DFT results

Within r²SCAN, L12 Pt₃Zn (space group Pm3̄m) is found to have a volume of 14.8 Å³ per atom. When it is measured, the volume is 14.75 Å³/atom (diffraction).